| compound | symmetry | case | functional | remark | result | observed |
|---|---|---|---|---|---|---|
| Ta$_2$NbN$_3$ | No. 174 | -1% biaxial strain in the (10-10) plane | PBE | doubtful: the average over energy may be far from the value at the Fermi level itself, and can even change the other way | electronic DOS in a window of about ±0.2 eV centered on the Fermi energy 0.106 states/eV per atom | - |
| Sb$_2$B$_3$N$_5$ | No. 160 | - | PBE | - | electronic DOS in a window of about ±0.2 eV centered on the Fermi energy 0.266 states/eV per atom | - |
| WMoN$_2$ | No. 164 | -1% biaxial strain in the (0001) plane | PW91 | - | electronic DOS in a window of about ±0.2 eV centered on the Fermi energy 0.452 states/eV per atom; mean carrier speed at the Fermi energy 7.234 10⁵ m/s | - |
| Cr$_2$FeRuN | No. 123 | - | r²SCAN | - | electronic DOS in a window of about ±0.2 eV centered on the Fermi energy 1.128 states/eV per atom | - |
| HfTiSe4 | P-3m1 | - | LDA | - | electronic DOS in a window of about ±0.2 eV centered on the Fermi energy 0.220 states/eV per atom | - |
| WMo$_7$ | No. 10 | +1.2% biaxial strain in the (100) plane | LDA | - | electronic DOS in a window of about ±0.2 eV centered on the Fermi energy 0.637 states/eV per atom; mean in-plane normal stress in the tension-positive convention 5.143 GPa | - |
| LiAgSn | No. 194 | - | PBE | - | electronic DOS in a window of about ±0.2 eV centered on the Fermi energy 0.297 states/eV per atom | - |
| La$_3$Tl | No. 221 | -1.2% biaxial strain in the (001) plane | rev-vdW-DF2 | - | electronic DOS in a window of about ±0.2 eV centered on the Fermi energy 1.291 states/eV per atom; mean carrier speed at the Fermi energy 2.961 10⁵ m/s | - |
| LuCoMnO$_4$ | No. 160 | - | WC | doubtful | electronic DOS in a window of about ±0.2 eV centered on the Fermi energy 0.283 states/eV per atom; spin polarization near the Fermi level -70.98 % | - |
| SnCdSe$_2$ | No. 123 | -2.4% uniaxial strain along [001] | MS2 | - | electronic DOS in a window of about ±0.2 eV centered on the Fermi energy 0.181 states/eV per atom; ΔE vs. the undeformed cell 5.989 meV/atom; tension-positive uniaxial stress -3.375 GPa | - |
| ZrTi$_3$Si$_3$Ge | No. 6 | +1.2% biaxial strain in the (001) plane | r²SCAN | - | electronic DOS in a window of about ±0.2 eV centered on the Fermi energy 0.361 states/eV per atom; ΔE vs. the undeformed cell 3.677 meV/atom; mean in-plane normal stress in the tension-positive convention 3.161 GPa | - |
| AuAlTe$_2$ | No. 160 | - | PBEsol | - | electronic DOS in a window of about ±0.2 eV centered on the Fermi energy 0.205 states/eV per atom; mean carrier speed at the Fermi energy 3.863 10⁵ m/s | - |
| PdTaNbSe$_6$ | - | isolated sheet, +1.2% biaxial strain in its plane | LDA | - | electronic DOS in a window of about ±0.2 eV centered on the Fermi energy 0.192 states/eV per atom; ΔE vs. the undeformed cell 2.704 meV/atom; average in-plane stress (tensile positive) 1.103 N/m | - |
| YPdSn | No. 216 | - | PBEsol | - | electronic DOS in a window of about ±0.2 eV centered on the Fermi energy 1.168 states/eV per atom; mean carrier speed at the Fermi energy 2.732 10⁵ m/s; shear modulus (VRH average) 28.98 GPa; modulus of elasticity (Hill average) 78.74 GPa; elastic constant C$_{11}$ 147.0 GPa; elastic constant C$_{12}$ 65.45 GPa | - |
| rock-salt HfN | Fm-3m | - | PBEsol | - | electronic DOS in a window of about ±0.2 eV centered on the Fermi energy 0.304 states/eV per atom; mean carrier speed at the Fermi energy 10.93 10⁵ m/s; shear modulus (VRH average) 168.3 GPa; modulus of elasticity (Hill average) 423.8 GPa; elastic constant C$_{11}$ 655.3 GPa; elastic constant C$_{12}$ 111.5 GPa | shear modulus = 202 GPa (cubic), Young's modulus = 464 GPa (NaCl type), C11 = 679 GPa (295 K, neutron scattering), C12 = 119 GPa (rock salt) |
| rutile WO$_2$ | - | - | r²SCAN | - | electronic DOS in a window of about ±0.2 eV centered on the Fermi energy 0.270 states/eV per atom; shear modulus (VRH average) 164.1 GPa; modulus of elasticity (Hill average) 419.9 GPa; elastic constant C$_{11}$ 469.3 GPa; elastic constant C$_{12}$ 350.2 GPa; elastic constant C$_{13}$ 168.2 GPa | - |